Computed values

crystal  symmetry  system  theory  remark  result  lab value
monoclinic ordered Hf₀.₅Ti₀.₅O₂  Pc  -0.5% biaxial strain parallel to (010)  DFT-PBEsol  doubtful  CBM effective mass 2.90 m_0  -
hexagonal Na₃AgCr₂O₆  P6₃22  -  PBE+U  -  a-axis lattice constant 5.489 Å; unit-cell parameter c 12.64 Å  -
tetragonal CaAgCoAs₂  I4̄m2  -0.5% biaxial strain parallel to (001)  DFT-PBE  -  out-of-plane strain ε⊥ for the (001) orientation 0.850 %  -
orthorhombic FeNi₂Sn₃  Cmmm  -  DFT-PBEsol  -  mass density 8.776 g cm⁻³; average nearest-neighbor distance ⟨dNN⟩ 2.563 Å; a-axis lattice constant 5.100 Å; b-axis lattice constant 9.282 Å; unit-cell parameter c 4.233 Å; average Ni-site bond length (10 nearest neighbors) 2.611 Å  -
orthorhombic ordered AgCl₀.₅Br₀.₅  Amm2  -  PET-MAD-S 1.6 (machine-learned potential)  -  V/N 22.2 Å^3/atom  -
wurtzite GaP  P63mc  -1% biaxial strain in the (0001) plane  PBE+D4  -  V/N 19.7 Å^3/atom  unstrained GaP (F-43m): volume = 20.24 Å³/atom (diffraction)
orthorhombic PtAgCuGa  Pmmm  -  DFT-PBEsol  -  mass density 12.65 g cm⁻³; average nearest-neighbor distance ⟨dNN⟩ 2.647 Å; a-axis lattice constant 3.619 Å; b-axis lattice constant 3.863 Å; unit-cell parameter c 4.096 Å; average Ga-site bond length (12 nearest neighbors) 2.732 Å  -
trigonal ordered Ga₀.₇₅Al₀.₂₅N  P3m1  uniaxially strained by +2% along [0001], zero transverse strain  HSE06@PBE  -  calculated smallest direct gap 3.150 eV  Ga0.75Al0.25N (alloy, P63mc): band gap = 3.95 eV (film, 106 nm, 300 K, spectroscopic ellipsometry)
Ti2SSe3  -  sheet, -1.5% uniaxial strain in its plane, at right angles to a shortest lattice vector  DFT-r2SCAN  -  workfunction 5.41 eV  -
WMoTe4  P-6m2  +1% biaxial strain in the (0001) plane  HSE06@PBE  -  calculated band gap 1.07 eV  -
orthorhombic LaWSb₃  Pbcm  -  SevenNet-l3i5 (machine-learned potential)  -  ΔHf -0.37 eV atom⁻¹  -
La2MnCoO6  R-3  -  PET-OMat-S (machine-learned potential)  without LO-TO splitting  highest optical phonon frequency at Γ 613 cm⁻¹  La2MnCoO6 (P21/c): highest zone-centre phonon = 646 cm⁻¹ (polycrystal, 300 K, Raman)
ZrSnS3Se  P3m1  +1.5% biaxial strain in the (0001) plane  rev-vdW-DF2  -  CBM effective mass 0.61 m_0  -
Pb3Au2O5F2  I4/mmm  -  DFT-PBEsol  -  mass density 10.21 g cm⁻³; average nearest-neighbor distance ⟨dNN⟩ 2.274 Å; a-axis lattice constant 4.138 Å; unit-cell parameter c 21.53 Å; average Au-site bond length (6 nearest neighbors) 2.125 Å  -
tetragonal ordered Sr₀.₅Ca₀.₅RuO₃  I4̄2m  -  DFT-PBEsol  -  a-axis lattice constant 5.425 Å; unit-cell parameter c 7.872 Å; mass density 6.104 g cm⁻³; average nearest-neighbor distance ⟨dNN⟩ 2.067 Å; shortest Ru–X distance (X in the first shell) 1.968 Å; first-shell Ru bond distance (max.) 1.974 Å  -
Hf4Co7Ge6  Im-3m  -0.75% biaxial strain in the (110) plane  DFT-PBE  -  V/N 14.0 Å^3/atom  -